PET-OMat-S (machine-learned potential) gives FeBi2F8 (space group C2/m) (under biaxial strain of +1.5% in the (001) plane) a volume of 15.4 Å³/atom. HSE06 predicts that Ca2Zn2GeSn (space group P-6m2) has a volume of 23.8 Å³/atom. r2SCAN predicts that TlPbI2Br (space group Pmmm) (at 0.5 GPa) has a hole mass (harmonic mean over directions) of 0.354 m_e. rev-vdW-DF2 gives Hf3VSe7Te (space group P3m1) a volume of 24.4 Å³/atom. rSCAN gives Ti2FeCo (space group P4/mmm) (keeping the Ti2FeIr lattice) (remark: doubtful) a magnetic moment of 0.31 μB/atom. LDA predicts that Hg3Zn3Se4Te2 (space group P3m1) (-4.5% uniaxial strain along [0001]) (remark: doubtful: the gap is so narrow that the bands may be crossed or inverted) has a computed band gap of 0.03 eV. PET-OMat-S (machine-learned potential) gives Ta2W7 (space group P-3m1) a formation energy of -0.08 eV/atom. SCAN0 gives α-AgGaO2 a volume of 11.8 Å³/atom. As measured, AgGaO2 (Pna21) has a volume of 13.59 Å³/atom (293 K, diffraction). PBEsol predicts that CrNi5P (space group P4/mmm) has a volume of 11.1 Å³/atom. HSE06 predicts that AgCdPS4 (space group I-4) has a volume of 24.9 Å³/atom. r²SCANh predicts that Rb2LiRhF6 (space group Fm-3m) has a computed smallest direct gap of 3.745 eV and a median energy of the optical transitions of 15.14 eV. r2SCAN predicts that MgCd2Se3 (space group P3m1) has an electron effective mass of 0.14 m_e. HSE06+D3(BJ) gives As4Se2S3 (space group C2/c) an onset of strong absorption (10 per μm) of 2.231 eV, a reflectance at 589 nm of 32.22 %, a refractive index at 589 nm of 3.615, a refractive index at 193 nm of 2.067 and an extinction coefficient at 193 nm of 1.824. LDA gives a 2D sheet of MoSn3Se8 (remark: not the ground state) a density of states within about 0.2 eV of the Fermi level of 0.456 states/eV per atom, a spin polarisation near the Fermi level of 23.17 % and a largest spin moment on one atom of 0.365 μB. HSE06 gives PbAl2ZrO6 (space group R32) a density of 7.149 g/cm³, a mean distance to the nearest neighbour of 1.969 Å, a lattice constant a of 5.286 Å, a lattice constant c of 12.91 Å and a mean distance from the Pb site to its 12 nearest neighbours of 2.673 Å. PBEsol gives VFeCoNi (space group Pmmm) (remark: doubtful) a lowest optical phonon at the zone centre (negative if imaginary) of 195.2 cm⁻¹.